Calculated properties

hexagonal Os2B3 (P6_3/mmc) | MACE-MPA-0 (machine-learned potential) | bulk modulus: 315 GPa; vs experimental value: bulk modulus 396 GPa (equation of state)
Pb5S3Se2 (Immm) | PET-MAD-S 1.6 (machine-learned potential) | bulk modulus: 53 GPa
orthorhombic V2MoCoIr2Si3 (Amm2) | MACE-MPA-0 (machine-learned potential) | bulk modulus: 242 GPa
rhombohedral Mg2Cd2S3Te (R3m) | MACE-MPA-0+D3(BJ) (machine-learned potential) | bulk modulus: 49 GPa
rhombohedral Na2ZrSO6 (R-3) | MACE-MPA-0 (machine-learned potential) | lowest optical phonon at the zone centre (negative if imaginary): 50.94 cm⁻¹
orthorhombic Ba3GeBr2 (Immm) | PET-OMat-S (machine-learned potential) (remark: without LO-TO splitting) | top optical phonon: 129 cm-1
cubic TaFeCo4 (F-43m), keeping the HfFeCo4 lattice | LDA | density of states within about 0.2 eV of the Fermi level: 1.433 states/eV per atom | spin polarisation near the Fermi level: -57.82 % | largest spin moment on one atom: 2.531 μB
orthorhombic HfZr5GaSb2 (Amm2) | AM05 | density of states within about 0.2 eV of the Fermi level: 0.359 states/eV per atom
Mo3WSe12 (Cm) | SCAN+rVV10 | median energy of the optical transitions: 2.250 eV
Zr3Pt2NiSi3 (P3m1) | DD-RSH-CAM | theoretical smallest direct gap: 1.569 eV
tetragonal Ti3RuRh2 (P4/mmm) | PET-OMat-S (machine-learned potential) (remark: without LO-TO splitting) | top optical phonon: 275 cm-1
tetragonal KHBr2 (I4/mcm), shear strain of +3% between the [001] and [100] directions | PBE0 | theoretical smallest direct gap: 6.174 eV
orthorhombic Cs2MgPb (Cmcm) | PBEsol | lowest optical phonon at the zone centre (negative if imaginary): 30.36 cm⁻¹
orthorhombic magnesium silicon nitride, +1.6% [001] uniaxial strain | TASK | hole mass (harmonic mean over directions): 1.453 m_e
tetragonal NaAlSe2 (I-42d), keeping the AgAlSe2 lattice | PBEsol (remark: without LO-TO splitting) | top optical phonon: 394 cm-1
tetragonal Ni8Al (I4/mmm) | MACE-MPA-0 (machine-learned potential) | bulk modulus: 191 GPa
trigonal LaHfSbO6 (P312), under biaxial strain of +1% in the (11-20) plane | SevenNet-0 (machine-learned potential) | energy relative to the unstrained cell: 1.603 meV/atom | mean in-plane stress, positive in tension: 1.739 GPa
tetragonal CHN (I4mm), 4 GPa | HSE06+D3 (remark: without LO-TO splitting) | top optical phonon: 3184 cm-1
rhombohedral C3H12GaN (R3m), 4 GPa | HSE06+D3 | change in volume: -19.63 %
orthorhombic Mg2PtO4 (Cmmm) | r2SCAN | bulk modulus: 123 GPa
Ba2In2O5 (Ima2) | PBEsol (remark: doubtful) | hole mass (harmonic mean over directions): 0.714 m_e
C3S8 (P-1), at 1 GPa | rVV10 | volume: 19.4 Å³/atom; vs experimental value: C3S8 (P-1) at ambient pressure: volume 20.98 Å³/atom (diffraction)
hexagonal V4GaGeC2 (P-6m2) | PBEsol | energy of formation: -0.57 eV/atom
CuAu2AgIn2 (R3m) | PBEsol | energy of formation: -0.01 eV/atom
trigonal NiCuAl4 (P3m1), under biaxial strain of -3% in the (10-10) plane | LDA | density of states within about 0.2 eV of the Fermi level: 0.338 states/eV per atom
rhombohedral sodium bismuth disulfide (NaBiS2) (R-3m), R-3m symmetry prior to optimization | GW (G0W0@PBE) | theoretical band gap: 2.14 eV; vs experimental value: NaBiS2 (alloy, Fm-3m): band gap 1.4 eV (nanostructure, optical absorption)
rhombohedral Rb2Pb2AsP (R3m) | r2SCAN50 | theoretical smallest direct gap: 2.188 eV
tetragonal Hf4Ru5In (P4/mmm) | HSE06 | density of states within about 0.2 eV of the Fermi level: 0.175 states/eV per atom | shear modulus (Hill average): 113.3 GPa | Young's modulus (Hill average): 287.4 GPa | elastic constant C11: 401.4 GPa | elastic constant C12: 117.5 GPa | elastic constant C13: 111.8 GPa
monoclinic TiCr2S6 (C2/m), -0.75% [010] uniaxial strain | LDA (remark: doubtful: the run may have ended in a false, metastable or unconverged electronic or spin state) | density of states within about 0.2 eV of the Fermi level: 1.365 states/eV per atom | largest spin moment on one atom: 0.000 μB
tetragonal Fe4Ga3Ge (P4/mmm) | PBEsol | bulk modulus: 200 GPa
half-Heusler TiNiGe, +2.4% [111] uniaxial strain | HSE06 | volume: 14.9 Å³/atom
CaSn2Se3 (P-3m1) | B3LYP | theoretical smallest direct gap: 1.387 eV | median energy of the optical transitions: 4.193 eV